Formula & Space group & Theory & Volume [Å3/atom] & experiment \\
\hline
NaVS2 & I-42d & r2SCAN & 23.6 & NaVS2 (R3m): volume 16.98 Å³/atom (diffraction) \\
TaSn intermetallic & Pmma & r2SCAN & 26.4 & - \\
AgLiGeO$_2$ & P4$_2$/mnm & r2SCAN & 15.8 & - \\
WGa$_9$ intermetallic & P4/nmm & r2SCAN & 18.8 & - \\